{"compound": "ordered YOI0.5Cl0.5", "space_group": "P4mm", "method": "HSE06", "calculated electronic band gap [eV]": 4.58}
{"compound": "GaCaC3", "space_group": "P6/mmm", "method": "r²SCAN", "calculated electronic band gap [eV]": 0.00}
{"compound": "LiOsP", "space_group": "P4/nmm", "method": "r2SCAN+rVV10", "calculated electronic band gap [eV]": 0.00}
{"compound": "TiGeSe", "space_group": "P4/nmm", "method": "r2SCAN+rVV10", "calculated electronic band gap [eV]": 0.00}
{"compound": "CuRaN", "space_group": "P4/mmm", "method": "HSE06", "calculated electronic band gap [eV]": 0.00}
{"compound": "BeSbF5", "space_group": "P4/n", "method": "HSE06", "calculated electronic band gap [eV]": 6.28}
{"compound": "Ba2BiAlO6", "space_group": "Fm-3m", "method": "HSE06", "calculated electronic band gap [eV]": 1.19}
{"compound": "AuCsF6", "space_group": "P3m1", "method": "DD-r2SCANH with spin-orbit coupling", "calculated electronic band gap [eV]": 8.12}
{"compound": "CuBa2O2I", "space_group": "C2/m", "method": "HSE06", "calculated electronic band gap [eV]": 3.57}
{"compound": "YOAt", "space_group": "C2/m", "method": "HSE06+D3", "calculated electronic band gap [eV]": 3.37}
{"compound": "NiBaAs", "space_group": "Cmce", "method": "PBEsol", "calculated electronic band gap [eV]": 0.06}
{"compound": "ZrScN2", "space_group": "R-3m", "method": "r²SCAN", "calculated electronic band gap [eV]": 0.00}
{"compound": "Na2TeBr6", "space_group": "R-3", "method": "rev-vdW-DF2", "calculated electronic band gap [eV]": 2.48}
{"compound": "Li7O2I3", "space_group": "I4/mmm", "method": "DD-r2SCANH with spin-orbit coupling", "calculated electronic band gap [eV]": 6.33}
{"compound": "MgTiN2", "space_group": "R-3m", "method": "HSE06", "calculated electronic band gap [eV]": 1.28}
{"compound": "CrTiO5", "space_group": "P4/n", "system": "start: r²SCAN", "method": "GW (G0W0@r2SCAN)", "calculated electronic band gap [eV]": 2.85}
{"compound": "CdYF5", "space_group": "C2/c", "method": "r²SCAN", "calculated electronic band gap [eV]": 4.87}
{"compound": "BiSCl", "space_group": "P2_1/m", "observed": "BiSCl (SbSI type, Pnma): band gap = 1.89 eV", "method": "DD-RSH-CAM with spin-orbit coupling", "calculated electronic band gap [eV]": 2.12}
{"compound": "Al2ZnTe4", "space_group": "I-42m", "method": "HSE06+D3", "calculated electronic band gap [eV]": 2.06}
{"compound": "Ca2AgGa", "space_group": "Amm2", "method": "r²SCAN", "calculated electronic band gap [eV]": 0.00}
{"compound": "AlGaO3", "space_group": "R3c", "observed": "AlGaO3 (alloy, R-3c): band gap = 6.45 eV (film, XPS energy-loss onset)", "method": "HSE06", "calculated electronic band gap [eV]": 5.88}
{"compound": "MgY2Se4", "space_group": "Fd-3m", "method": "HSE06", "calculated electronic band gap [eV]": 2.17}
{"compound": "chalcopyrite BeCN2", "method": "HSE06", "calculated electronic band gap [eV]": 5.18}
{"compound": "CuAlTe2", "space_group": "I-42d", "observed": "band gap = 2.06 eV", "method": "HSE06+D3", "calculated electronic band gap [eV]": 2.27}
{"compound": "O3-ScNaO2", "space_group": "R-3m", "method": "r²SCAN", "calculated electronic band gap [eV]": 4.60}
{"compound": "GaLaBr6", "space_group": "P2", "method": "HSE06", "calculated electronic band gap [eV]": 4.11}
{"compound": "anhydrite II (CaSO4)", "method": "DD-r2SCANH", "calculated electronic band gap [eV]": 10.61}
{"compound": "BiPb2F7", "space_group": "I4", "method": "r²SCAN", "calculated electronic band gap [eV]": 4.94}
{"compound": "Zr2CH", "space_group": "P3m1", "method": "r²SCAN", "calculated electronic band gap [eV]": 0.00}
{"compound": "Pt2Ag2O3", "space_group": "I4_1/amd", "method": "HSE06", "calculated electronic band gap [eV]": 1.46}
{"compound": "PbAs2O6", "space_group": "P-31m", "method": "DD-r2SCANH with spin-orbit coupling", "calculated electronic band gap [eV]": 4.65}
{"compound": "Na3PO4", "space_group": "P-43n", "method": "r²SCAN", "calculated electronic band gap [eV]": 4.60}